With r²SCAN, we obtain for YMnC (P4₂/mmc) (remark: not the ground state) a mean atomic volume of 16.6 Å^3/atom.
Calculations on Bi₂InO₄F (C2/m) (-0.8% biaxial strain in the (001) plane) with MACE-MPA-0 (machine-learned potential) yield a mean atomic volume of 14.4 Å^3/atom.
Calculations on MnPt₂Ni₃ (Pmmm) (at 8 GPa) with PET-OMat-S (machine-learned potential) yield a mean atomic volume of 12.0 Å^3/atom.
Calculations on ZrScTi2Ni8Zn4 (I4/mmm) with GGA-PBEsol yield a mean atomic volume of 12.8 Å^3/atom.
With GGA-PBEsol, we obtain for MgYAg2 (P63/mmc) a mean atomic volume of 21.1 Å^3/atom.
Measurements on unstrained ZrTe (P-6m2) find a volume of 23.63 Å³/atom (diffraction). Calculations on zirconium monotelluride (P-6m2) (+1.2% uniaxial strain along [11-20]) with r²SCAN yield a mean atomic volume of 24.4 Å^3/atom.
Calculations on BiSbTe (P4/nmm) with PET-OMat-S (machine-learned potential) yield a mean atomic volume of 31.4 Å^3/atom.
With rVV10, we obtain for TaPt3Se8 (C2/m) (at 4 GPa) a mean atomic volume of 21.2 Å^3/atom.
As measured, MnAlGe (P4/nmm) has a volume of 15.15 Å³/atom (diffraction). Calculations on manganese aluminum germanide (Pmmn) (spins parallel) with GGA-PBEsol yield a mean atomic volume of 14.4 Å^3/atom.
With PET-OMat-S (machine-learned potential), we obtain for SnCd₅S₃TeSe₂ (Cm) a mean atomic volume of 24.4 Å^3/atom.
Calculations on CaVCrB6 (Imm2) (+0.8% biaxial strain in the (001) plane) with HSE yield a mean atomic volume of 9.4 Å^3/atom.
Calculations on Pd₃CuO (Pm-3m) with PET-OMat-S (machine-learned potential) yield a mean atomic volume of 14.2 Å^3/atom.
Calculations on CdHg₂ZnTe₄ (I-4) with SOGGA yield a mean atomic volume of 32.2 Å^3/atom.
Calculations on Pb₂SnZnS₄ (Pm) (at 2 GPa) with r²SCAN yield a mean atomic volume of 26.2 Å^3/atom.
Calculations on Ag₂Sc₂Te₃Se (Pc) with r²SCAN yield a mean atomic volume of 32.4 Å^3/atom.
Experimentally, Sn (I4/mmm) has a volume of 29.51 Å³/atom (diffraction). Calculations on bct tin (I4/mmm) with MACE-MPA-0 (machine-learned potential) yield a mean atomic volume of 27.4 Å^3/atom.
Calculations on W₂S₃Se (Cm) with GFN1-xTB (tight binding) (remark: doubtful: it relaxed to a cell whose proportions differ from the given one's by over 8%) yield a mean atomic volume of 17.3 Å^3/atom.
Experimentally, unstrained Pb3O4 (P42/mbc) has a volume of 18.20 Å³/atom (293 K, diffraction). With HSE, we obtain for lead(II,IV) oxide (Pbam) (-0.5% biaxial strain in the (001) plane) a mean atomic volume of 17.3 Å^3/atom.
Calculations on FeIn₄ (Im-3m) with MS-B86bl yield a mean atomic volume of 23.3 Å^3/atom.
Calculations on PtSeO₄ (Cmcm) with PBEsol+U yield a mean atomic volume of 11.7 Å^3/atom.
With OFR2, we obtain for CsCl-type cobalt monosilicide (+1% uniaxial strain along [111]) a mean atomic volume of 10.5 Å^3/atom.
Calculations on HfTiMoCo (P4mm) with PET-OMat-S (machine-learned potential) yield a mean atomic volume of 15.7 Å^3/atom.
Calculations on NiCuAl₂ (P4/mmm) (-1% biaxial strain in the (001) plane) with TM yield a mean atomic volume of 12.1 Å^3/atom.
Calculations on ScNbMnFe (P42/mmc) (+3% biaxial strain in the (001) plane) with PET-OMat-S (machine-learned potential) yield a mean atomic volume of 15.3 Å^3/atom.